Compound & Symmetry & System & Functional & Result & lab value \\
\hline
monoclinic Ir$_{3}$PtPb$_{4}$O$_{14}$ & C2/m & neutral Va$_{O}$ & r2SCAN meta-GGA & ΔM$_{tot}$ per vacancy 0.00 μB & - \\
triclinic BiSn$_{12}$Cd$_{6}$Mg$_{6}$P$_{23}$(100) surface & P1 & - & r2SCAN meta-GGA & γ$_{surf}$ 0.76 J/m2 & - \\
NdAcON & P4/mmm & (111) surface & r2SCAN meta-GGA & vacuum work function 2.75 eV & - \\
RaTe & Fm-3m & - & r2SCAN+rVV10 & density 6.26 g/cm^3; energy relative to competing phases -300 meV/atom; E$_{coh}$ per atom 4.08 eV/atom & - \\
Heusler SnMnNi$_{2}$ & - & - & r2SCAN meta-GGA & volume per atom 13.6 Å^3/atom & volume = 13.85 Å³/atom (diffraction) \\
rhombohedral LaAlC$_{3}$N$_{6}$ & R3c & - & r2SCAN meta-GGA & density 3.04 g/cm^3; energy relative to competing phases 81 meV/atom; E$_{coh}$ per atom 6.05 eV/atom & - \\
monoclinic Al$_{2}$AgO$_{4}$ & P2$_{1}$/m & - & DFT (PBEsol) & bulk modulus 119 GPa & - \\
orthorhombic TlAsO$_{2}$ & Pbcm & - & the study of doping limits (r2SCAN+rVV10, against HSE06's band edges) & E$_{CBM}$ − E$_{pin}$ for n-type doping 1.09 eV & - \\
monoclinic Ti$_{2}$CrFeLa$_{2}$Ba$_{2}$O$_{12}$(112) surface & Pm & - & r2SCAN meta-GGA & γ$_{surf}$ 1.18 J/m2 & - \\
rhombohedral ordered Ba$_{3.5}$Sr$_{0.5}$Pb$_{3}$TiO$_{12}$ & R3 & - & HSE06 hybrid DFT & computed electronic band gap E$_{g}$ with SOC included 1.89 eV; density 7.85 g/cm^3; energy relative to competing phases 28 meV/atom & - \\
rhombohedral AgLaO$_{2}$ & R-3m & - & a search for surface states (r2SCAN) & computed energy range of the band gap covered by surface states 0.38 eV; computed in-gap extent of occupied surface states above the bulk VBM 0.38 eV; computed in-gap extent of unoccupied surface states below the bulk CBM 0.00 eV & - \\
monoclinic Bi$_{3}$LuO$_{6}$ & P2$_{1}$/m & - & r2SCAN+U & net magnetic moment μ 0.00 Bohr magnetons per atom & - \\
triclinic Nb$_{6}$In$_{5}$NiO$_{24}$ & P-1 & - & r2SCAN meta-GGA & density 6.11 g/cm^3; E$_{coh}$ per atom 5.85 eV/atom & - \\
B1 CaO & - & ion: H, by: interstitial, directions: 1 & r2SCAN (on a learned potential's structures, which DFT didn't relax again where its forces were small, with any size correction from that potential's own relaxations) & interstitial H migration barrier along the lowest-energy path 0.65 eV & - \\
tetragonal Ir$_{5}$Th$_{2}$Na$_{2}$Si$_{5}$ & P4/nmm & - & r2SCAN meta-GGA & net magnetic moment μ 0.00 Bohr magnetons per atom & - \\
orthorhombic AlBeHgCuTe$_{4}$ & P222$_{1}$ & - & r2SCAN+rVV10 & volume per atom 27.4 Å^3/atom & - \\